Computed values

At the PBEsol+D3 level, Al3PAsSb in P3m1 (at 8 GPa) shows a lowest zone-centre optic mode frequency (negative when imaginary) of 33.91 cm-1. At the GGA-PBE level, pyrochlore Y2Hf2O7 (-0.5% uniaxial strain along [110]) shows a cell volume per atom of 13.1 Å^3/atom. According to r²SCAN, NbVO5 in Cm has a calculated band gap E_g of 1.93 eV. At the r²SCAN level, In2Ga3AlAs6 in P1 (-1.2% biaxial strain in the (001) plane) shows an orientationally averaged effective hole mass (harmonic average) of 0.148 mₑ, an elastic strain energy of 3.731 meV per atom and an average in-plane normal stress (+ tensile, − compressive) of -1.977 GPa. At the GGA-PBEsol level, LiAgTaNbO6 in R3 (on the lattice of NaLiTaNbO6) (remark: doubtful) shows an orientationally averaged effective hole mass (harmonic average) of 1.970 mₑ. At the LDA level, TaWMoN3 in R3 (+4.5% biaxial strain in the (0001) plane) (remark: doubtful: the average over energy may be far from the value at the Fermi level itself, and can even change the other way) shows a DOS near E_F (about ±0.2 eV) of 0.533 states/eV per atom. According to GGA-PBEsol, Au4Pd5Sn3 in P3m1 has a D_calc of 13.76 g cm⁻³, a mean distance to the closest neighbouring atom of 2.747 Å, a unit-cell edge length a of 4.562 Å, a c-axis lattice parameter of 11.22 Å and an avg. NN distance at the Pd site (14 neighbors) of 2.982 Å. According to GGA-PBE, RuCoIr in I4mm (remark: doubtful) has a magnetic moment per atom of 0.32 μ_B/atom. According to GGA-PBE, B2 NiTi in Pm-3m has a cell volume per atom of 13.6 Å^3/atom. As measured, NiTi (P21/m) has a volume of 13.70 Å³/atom (diffraction). According to r²SCAN, In2AsP in P-4m2 (-1.2% biaxial strain in the (001) plane) has a lowest zone-centre optic mode frequency (negative when imaginary) of 59.45 cm-1. According to PET-MAD-S 1.6 (machine-learned potential), MoSiC2 in P3m1 (P3m1 order with 38% unlike pairs) has a cell volume per atom of 11.5 Å^3/atom. At the HSE06+D3(BJ) level, Hg2Cd2SeSTe2 in Pmm2 shows a calculated band gap E_g of 0.65 eV. According to GGA-PBEsol, HfVO4 in Pmn21 has a D_calc of 6.599 g cm⁻³, a mean distance to the closest neighbouring atom of 1.902 Å, a unit-cell edge length a of 3.869 Å, a unit-cell edge length b of 3.849 Å, a c-axis lattice parameter of 9.917 Å and a minimum distance from V to any other atom of 1.784 Å. At the SCAN level, Sn3Ge5 in P-43m (remark: doubtful: it includes the strain energy of another functional's geometry) shows a formation enthalpy of 0.06 eV atom⁻¹. According to PBE+SOC, InGa2N2As in P3m1 has a DOS near E_F (about ±0.2 eV) of 0.110 states/eV per atom. According to vdW-DF, BN in P-6m2 (+4.5% biaxial strain in the (0001) plane, other dimensions held) (remark: doubtful) has an orientationally averaged effective hole mass (harmonic average) of 1.058 mₑ. According to GGA-PBE, In2Al3PAs4 in Cm has an electron band mass of 0.07 mₑ. At the LDA level, Nb6Zn7 in R-3m shows a calculated band gap E_g of 0.00 eV. According to GGA-PBEsol, ZnWO4 in P2/c (-0.75% uniaxial strain along [100]) has a cell volume per atom of 10.9 Å^3/atom. In experiments on unstrained ZnWO4 (P2/c), the volume is 11.03 Å³/atom (diffraction). At the rev-vdW-DF2 level, TaWTe4 in P-6m2 shows a D_calc of 9.256 g cm⁻³, a mean distance to the closest neighbouring atom of 2.770 Å, a unit-cell edge length a of 3.605 Å, a c-axis lattice parameter of 13.95 Å and an avg. NN distance at the Te site (3 neighbors) of 2.770 Å. At the SevenNet-0 (machine-learned potential) level, GaAl4BN6 in P3m1 shows a formation enthalpy of -1.09 eV atom⁻¹. According to HSE06@PBE, Zr3Si3N8 in P-6 has a calculated direct band gap of 3.344 eV. At the GGA-PBE level, LiNiO2 in P4/mmm (-0.75% biaxial strain in the (110) plane) shows a DOS near E_F (about ±0.2 eV) of 0.713 states/eV per atom, an average v_F of 3.414 10⁵ m/s, a spin polarization P close to the Fermi level of -6.85 %, a maximum atom-resolved spin moment of 0.099 μ_B and an elastic strain energy of 1.077 meV per atom. According to optB86b-vdW, Sn2S3Se in Imm2 (+1.5% biaxial strain in the (001) plane) has a calculated band gap E_g of 0.73 eV.